First-principles data

[DFT-PBE] Ni3Cd2Si3P6 (I-43m): a-axis length = 9.789 Å
[DFT-PBEsol] Ta3Al3C5 (P63/mmc), at 5 GPa: a-axis length = 3.222 Å, c-axis lattice parameter = 26.42 Å, density ρ = 9.563 g/cm3, average nearest-neighbor distance ⟨dNN⟩ = 2.068 Å, minimum distance from C to its nearest neighbors = 1.860 Å, longest C bond length in the first coordination shell = 2.238 Å
[r2SCAN+D3(BJ)] 2H-NbSe2 (P63/mmc), -1% biaxial strain in the (0001) plane: a-axis length = 3.425 Å, c-axis lattice parameter = 12.63 Å, density ρ = 6.490 g/cm3, average nearest-neighbor distance ⟨dNN⟩ = 2.589 Å, minimum distance from Se to its nearest neighbors = 2.589 Å, longest Se bond length in the first coordination shell = 2.589 Å; vs measured: unstrained NbSe2 (2Ha-NbS2 type, P63/mmc): a = 3.442, c = 12.54 Å (293 K); unstrained NbSe2 (P63/mmc): density 6.25 g/cm³
[DFT-r2SCAN] Pb4SSeTe2 (Pmm2, orthorhombic), -0.8% equibiaxial strain in (010): a-axis length = 4.404 Å, lattice constant b = 6.369 Å, c-axis lattice parameter = 8.845 Å, density ρ = 7.999 g/cm3, average nearest-neighbor distance ⟨dNN⟩ = 3.058 Å, minimum distance from Se to its nearest neighbors = 3.031 Å
[PBE+D3(BJ)] Mo3NbS8 (Imm2, orthorhombic), +1.6% equibiaxial strain in (010): a-axis length = 3.243 Å, lattice constant b = 23.75 Å, c-axis lattice parameter = 5.620 Å, density ρ = 4.890 g/cm3, average nearest-neighbor distance ⟨dNN⟩ = 2.419 Å, minimum distance from Nb to its nearest neighbors = 2.445 Å
[DFT (LDA)] SnGe3O8 (C2/m), -0.5% uniaxial strain along [001]: a-axis length = 8.916 Å, lattice constant b = 5.920 Å, c-axis lattice parameter = 4.462 Å, density ρ = 6.551 g/cm3, average nearest-neighbor distance ⟨dNN⟩ = 1.895 Å, minimum distance from Sn to its nearest neighbors = 2.011 Å
[DFT-PBE] C2NbTa (R-3m, rhombohedral): a-axis length = 3.167 Å, c-axis lattice parameter = 15.54 Å, density ρ = 10.99 g/cm3, average nearest-neighbor distance ⟨dNN⟩ = 2.235 Å, minimum distance from Ta to its nearest neighbors = 2.229 Å, longest Ta bond length in the first coordination shell = 2.229 Å
[DFT-PBEsol] InSeTeTl (Ima2, orthorhombic): a-axis length = 6.936 Å, lattice constant b = 8.213 Å, c-axis lattice parameter = 8.204 Å, density ρ = 7.473 g/cm3, average nearest-neighbor distance ⟨dNN⟩ = 2.880 Å, minimum distance from Tl to its nearest neighbors = 3.458 Å
[DFT-PBEsol] CLi (Immm, orthorhombic), -2.4% equibiaxial strain in (001): a-axis length = 3.487 Å, lattice constant b = 4.692 Å, c-axis lattice parameter = 5.356 Å, density ρ = 1.436 g/cm3, average nearest-neighbor distance ⟨dNN⟩ = 1.699 Å, minimum distance from C to its nearest neighbors = 1.256 Å; vs measured: CLi (Immm): a = 3.656, b = 4.834, c = 5.442 Å (single crystal, powder X-ray diffraction, on the paper's own axes); unstrained CLi (orthorhombic, Immm): density 1.3 g/cm³
[DFT-PBEsol] CrO4Ta (I41md, tetragonal), FM spin arrangement: a-axis length = 6.577 Å, c-axis lattice parameter = 5.969 Å, density ρ = 7.639 g/cm3, average nearest-neighbor distance ⟨dNN⟩ = 1.943 Å
[DFT (LDA)] α-Sn (Fd-3m), at 6 GPa: a-axis length = 6.258 Å, density ρ = 6.435 g/cm3, average nearest-neighbor distance ⟨dNN⟩ = 2.710 Å, minimum distance from Sn to its nearest neighbors = 2.710 Å, longest Sn bond length in the first coordination shell = 2.710 Å, ΔV/V = -9.804 %; vs measured: Sn (grey tin (cubic), Fd-3m) at ambient pressure: density 5.81 g/cm³ (293 K, X-ray lattice constants); Sn (α, diamond, Fd-3m) at ambient pressure: a = 6.489 Å (below 13 C)
[DFT-PBEsol] Cl3Fe2P3Sb2 (Pmm2, orthorhombic): a-axis length = 3.333 Å, lattice constant b = 8.751 Å, c-axis lattice parameter = 6.744 Å, density ρ = 4.681 g/cm3, average nearest-neighbor distance ⟨dNN⟩ = 2.317 Å
[DFT-PBE] 2H-SiC (P63mc), +0.75% biaxial strain in the (0001) plane: a-axis length = 3.113 Å, c-axis lattice parameter = 5.064 Å, density ρ = 3.133 g/cm3, average nearest-neighbor distance ⟨dNN⟩ = 1.903 Å, minimum distance from C to its nearest neighbors = 1.903 Å, longest C bond length in the first coordination shell = 1.908 Å; vs measured: unstrained SiC (2H, P63mc): a = 3.08 Å (approximate value); unstrained SiC (α (2H), P63mc): density 3.18 g/cm³ (single crystal, whiskers)
[DFT-PBE] Ni3Sn2Zn3 (Pmm2, orthorhombic), -1% strain applied along the [001] axis: a-axis length = 4.354 Å, lattice constant b = 5.721 Å, c-axis lattice parameter = 4.850 Å, density ρ = 8.379 g/cm3, average nearest-neighbor distance ⟨dNN⟩ = 2.567 Å, minimum distance from Ni to its nearest neighbors = 2.488 Å
[DFT-PBE] hexagonal B2Ta: a-axis length = 3.100 Å, c-axis lattice parameter = 3.327 Å, density ρ = 12.15 g/cm3, average nearest-neighbor distance ⟨dNN⟩ = 2.008 Å; vs measured: a = 3.078 Å (hexagonal), density 12.58 g/cm³
[DFT-PBE] Ruddlesden-Popper O4Sr2Ti, under 4 GPa: a-axis length = 3.885 Å, c-axis lattice parameter = 12.56 Å, density ρ = 5.030 g/cm3, average nearest-neighbor distance ⟨dNN⟩ = 2.104 Å, mean bond length between the Ti site and its 6 nearest neighbours = 1.960 Å; vs measured: O4Sr2Ti (I4/mmm) at ambient pressure: density 4.7 g/cm³; O4Sr2Ti (tetragonal layered perovskite, I4/mmm) at ambient pressure: a = 3.886, c = 12.592 Å (reference powder diffraction card, X-ray diffraction)
[DFT-PBE] CaNi5SrZn5 (Cmm2, orthorhombic), -3% strain applied along the [100] axis: a-axis length = 5.160 Å, lattice constant b = 9.143 Å, c-axis lattice parameter = 8.034 Å, density ρ = 6.555 g/cm3, average nearest-neighbor distance ⟨dNN⟩ = 2.581 Å, minimum distance from Zn to its nearest neighbors = 2.494 Å
[DFT-PBEsol] beta-Cu2O7P2, under 3 GPa: a-axis length = 6.820 Å, lattice constant b = 8.079 Å, c-axis lattice parameter = 4.517 Å, density ρ = 4.253 g/cm3, average nearest-neighbor distance ⟨dNN⟩ = 1.600 Å, minimum distance from O to its nearest neighbors = 1.519 Å; vs measured: Cu2O7P2 (C2/c) at ambient pressure: density 4.15 g/cm³
[DFT-PBEsol] Al2Cu (I4/mmm, tetragonal), under 6 GPa: a-axis length = 2.717 Å, c-axis lattice parameter = 11.03 Å, density ρ = 4.795 g/cm3, average nearest-neighbor distance ⟨dNN⟩ = 2.571 Å, minimum distance from Al to its nearest neighbors = 2.571 Å, longest Al bond length in the first coordination shell = 2.844 Å; vs measured: Al2Cu (θ', I4/mmm) at ambient pressure: a = 4.04, c = 5.8 Å (metastable precipitate in Al matrix); Al2Cu (θ, I4/mcm) at ambient pressure: density 4.36 g/cm³
[DFT-PBE] CGeSi2 (P63mc, hexagonal): a-axis length = 3.477 Å, c-axis lattice parameter = 11.92 Å, density ρ = 3.748 g/cm3, average nearest-neighbor distance ⟨dNN⟩ = 2.055 Å, minimum distance from Ge to its nearest neighbors = 2.293 Å, longest Ge bond length in the first coordination shell = 2.400 Å
[DFT-r2SCAN] Li2O7W2 (P-1, triclinic), -1% equibiaxial strain in (001): a-axis length = 5.023 Å, lattice constant b = 6.973 Å, c-axis lattice parameter = 8.419 Å, density ρ = 6.070 g/cm3, average nearest-neighbor distance ⟨dNN⟩ = 1.830 Å, minimum distance from O to its nearest neighbors = 1.738 Å; vs measured: Li2O7W2 (P-1): a = 5.056, b = 7.05, c = 8.29 Å (single crystal, single-crystal X-ray diffraction, on the paper's own axes)
[DFT-PBEsol] CdHg4S5 (R3m, rhombohedral): a-axis length = 4.150 Å, c-axis lattice parameter = 50.74 Å, density ρ = 7.077 g/cm3, average nearest-neighbor distance ⟨dNN⟩ = 2.538 Å, minimum distance from S to its nearest neighbors = 2.527 Å, longest S bond length in the first coordination shell = 2.547 Å
[DFT-PBEsol] IrLiO6Sr3 (R-3c, rhombohedral), -0.5% equibiaxial strain in (0001): a-axis length = 9.538 Å, c-axis lattice parameter = 11.12 Å, density ρ = 6.342 g/cm3, average nearest-neighbor distance ⟨dNN⟩ = 2.133 Å, minimum distance from Li to its nearest neighbors = 2.246 Å, longest Li bond length in the first coordination shell = 2.246 Å
[PBE+D3(BJ)] Al3B5N8 (Imm2, orthorhombic): a-axis length = 2.706 Å, lattice constant b = 26.86 Å, c-axis lattice parameter = 4.601 Å, density ρ = 2.454 g/cm3, average nearest-neighbor distance ⟨dNN⟩ = 1.567 Å